With HSE06+D3, we obtain for N (Cmcm, orthorhombic) (at 4.5 GPa) an average electron effective mass of 1.43 m₀. Calculations on LaBiGeN2O2 (P3m1) with DFT-PBEsol yield an average electron effective mass of 0.80 m₀. Calculations on Ga4BP5 (R3m, rhombohedral) with DFT (r2SCAN) yield an average electron effective mass of 0.23 m₀. With DFT-PBEsol, we obtain for Mg4SSe2Te (C222, orthorhombic) (ordered C222 structure) an average electron effective mass of 0.20 m₀. Calculations on SnGeSeTe (R3m) with rVV10 yield an average electron effective mass of 0.29 m₀. With vdW-DF2, we obtain for Ca2PtO4 (Cmmm) (at 3 GPa) an average electron effective mass of 1.16 m₀. With r²SCAN+D3(BJ), we obtain for dehydroxylated pyrophyllite (Al2Si4O11) (P-1) an average electron effective mass of 0.51 m₀. Calculations on C28H32CdO9 (C2) with r²SCAN+rVV10 yield an average electron effective mass of 3.16 m₀. With HISS+SOC, we obtain for Cd2MgTe3 (C2, monoclinic) an average electron effective mass of 0.12 m₀. Calculations on MgMo5Te8 (F-43m) with hybrid DFT (HSE06) yield an average electron effective mass of 1.35 m₀. Calculations on bismuthinite (Bi2S3) (+3% biaxial strain parallel to (100), zero out-of-plane strain) with r²SCAN+rVV10 yield an average electron effective mass of 0.41 m₀. In experiments on Bi2S3 (Pnma), the electron mass is 0.76 m_e (polycrystal, 3.4e+19 carriers per cm³, 295 K). Calculations on Mo2CdMgO8 (P2, monoclinic) with DFT-PBEsol yield an average electron effective mass of 1.77 m₀. With MS2, we obtain for Ag3ScAs2O8 (C2/m, monoclinic) ((100) plane strained biaxially by +2.4%) an average electron effective mass of 0.38 m₀. Calculations on Zn4CdS2Se3 (Imm2, orthorhombic) ((100) plane strained biaxially by -2%) with DFT-PBEsol yield an average electron effective mass of 0.12 m₀. With DFT (r2SCAN), we obtain for Li6PO5F (F-43m) an average electron effective mass of 0.67 m₀. With DFT-PBEsol, we obtain for NaHSe (P21/m) an average electron effective mass of 0.26 m₀. Calculations on GeTiO3 (Pm-3m) with AM05 (remark: doubtful) yield an average electron effective mass of 0.60 m₀. Calculations on BeCdHgSe3 (P3m1) with MVS yield an average electron effective mass of 0.16 m₀. Calculations on Ba3GeS4 (P4/mmm, tetragonal) (in the unit cell of Ba3SnS4) with DFT (LDA) yield an average electron effective mass of 0.27 m₀. With PBEsol+D3, we obtain for GaAlAg2Se4 (I-4, tetragonal) an average electron effective mass of 0.10 m₀. Calculations on Ag2SiTe3 (Cc, monoclinic) with TASK yield an average electron effective mass of 0.17 m₀. With DFT-PBEsol, we obtain for SnZnY2O6 (C2/m, monoclinic) (in the unit cell of Y2ZnPtO6) an average electron effective mass of 0.44 m₀. Calculations on BiYRbH (R3m, rhombohedral) (in the unit cell of RbInBiH) with hybrid DFT (HSE06) yield an average electron effective mass of 1.64 m₀. With hybrid DFT (HSE06), we obtain for ordered Hg0.5Zn0.5O (R-3m, rhombohedral) ((10-10) plane strained biaxially by -1.6%) (remark: doubtful: a label or description may not fit the structure that was computed) an average electron effective mass of 0.39 m₀.